Simulation summary

Bi4O3Te3, ultrathin sheet
functional: PBE
remark: without LO-TO splitting
maximum zone-center phonon frequency (no LO-TO splitting): 353 cm⁻¹

cubic CeRu4P12 in Im-3, cubic, at 4 GPa
functional: r²SCAN
remark: without LO-TO splitting
maximum zone-center phonon frequency (no LO-TO splitting): 436 cm⁻¹

SrCd2As2 in P-3m1
functional: PET-MAD-S 1.6 (machine-learned potential)
remark: without LO-TO splitting
maximum zone-center phonon frequency (no LO-TO splitting): 160 cm⁻¹

monoclinic In2B2P3As in Pm, monoclinic
functional: PET-OMat-S (machine-learned potential)
remark: without LO-TO splitting
maximum zone-center phonon frequency (no LO-TO splitting): 654 cm⁻¹

tetragonal Li2MgZrO4 in I-4m2, tetragonal
functional: r²SCAN
remark: without LO-TO splitting
maximum zone-center phonon frequency (no LO-TO splitting): 546 cm⁻¹

rhombohedral Pb2SSe in R-3m, rhombohedral, +1.5% biaxial strain in the (0001) plane, other dimensions held
functional: PBE
remark: without LO-TO splitting
maximum zone-center phonon frequency (no LO-TO splitting): 174 cm⁻¹

orthorhombic NiCoB in Fmmm, orthorhombic
functional: PET-OMat-S (machine-learned potential)
remark: without LO-TO splitting
maximum zone-center phonon frequency (no LO-TO splitting): 505 cm⁻¹

Li3PS4 in I-42m
functional: PBE
remark: without LO-TO splitting
maximum zone-center phonon frequency (no LO-TO splitting): 518 cm⁻¹

cubic BN in F-43m, cubic, -1.5% uniaxial strain along [111]
functional: PBE+D4
remark: without LO-TO splitting
maximum zone-center phonon frequency (no LO-TO splitting): 1091 cm⁻¹
experimental value: unstrained BN (zinc blende (cubic), F-43m): highest zone-centre phonon 1056 cm⁻¹ (Raman scattering)

diamond-cubic Ge in Fd-3m, cubic
functional: LDA
remark: without LO-TO splitting
maximum zone-center phonon frequency (no LO-TO splitting): 293 cm⁻¹
experimental value: highest zone-centre phonon 300.5 cm⁻¹ (diamond cubic, 300 K, micro-Raman spectroscopy)

cubic ZnCdGa4O8 in F-43m, cubic
functional: MACE-MPA-0 (machine-learned potential)
remark: without LO-TO splitting
maximum zone-center phonon frequency (no LO-TO splitting): 701 cm⁻¹

HfZrO4 in Pc, -1.6% biaxial strain in the (001) plane
functional: PET-OMAD-S (machine-learned potential)
remark: without LO-TO splitting
maximum zone-center phonon frequency (no LO-TO splitting): 729 cm⁻¹

trigonal ScAl3O6 in P-3m1, trigonal, -3% biaxial strain in the (0001) plane, other dimensions held
functional: PBEsol
remark: without LO-TO splitting
maximum zone-center phonon frequency (no LO-TO splitting): 842 cm⁻¹

monoclinic La3NaAu2O6 in C2/m, monoclinic
functional: MACE-MPA-0 (machine-learned potential)
remark: without LO-TO splitting
maximum zone-center phonon frequency (no LO-TO splitting): 552 cm⁻¹

SnSe2, sheet, +6% biaxial strain in its plane
functional: PBE
remark: without LO-TO splitting
maximum zone-center phonon frequency (no LO-TO splitting): 223 cm⁻¹

tetragonal MgHgZn2Te4 in P-4m2, tetragonal
functional: PET-OMat-S (machine-learned potential)
remark: without LO-TO splitting
maximum zone-center phonon frequency (no LO-TO splitting): 270 cm⁻¹

SnCSi2Se8 in P3m1
functional: SevenNet-l3i5 (machine-learned potential)
remark: without LO-TO splitting
maximum zone-center phonon frequency (no LO-TO splitting): 563 cm⁻¹

wurtzite InAs in P6_3mc, hexagonal, -3% biaxial strain in the (0001) plane
functional: PBEsol
remark: without LO-TO splitting
maximum zone-center phonon frequency (no LO-TO splitting): 223 cm⁻¹
experimental value: InAs (P63mc): highest zone-centre phonon 217.2 cm⁻¹ (nanostructure, 78 K, Raman scattering)

tetragonal PbHgS2 in P-4m2, tetragonal
functional: LDA
remark: without LO-TO splitting
maximum zone-center phonon frequency (no LO-TO splitting): 258 cm⁻¹

orthorhombic HfGeO4 in Cmmm, orthorhombic
functional: SevenNet-0 (machine-learned potential)
remark: without LO-TO splitting
maximum zone-center phonon frequency (no LO-TO splitting): 767 cm⁻¹

hexagonal SnGe in P6_3mc, hexagonal
functional: r²SCAN
remark: without LO-TO splitting
maximum zone-center phonon frequency (no LO-TO splitting): 238 cm⁻¹

WC-type NbN, +1.5% biaxial strain in the (11-20) plane
functional: PBE
remark: without LO-TO splitting
maximum zone-center phonon frequency (no LO-TO splitting): 493 cm⁻¹

rock salt MgS
functional: PBEsol
remark: without LO-TO splitting
maximum zone-center phonon frequency (no LO-TO splitting): 245 cm⁻¹
experimental value: highest zone-centre phonon 240 cm⁻¹ (infrared spectroscopy)

cubic Lu3PbS4 in Pm-3m, cubic
functional: r²SCAN
remark: without LO-TO splitting
maximum zone-center phonon frequency (no LO-TO splitting): 242 cm⁻¹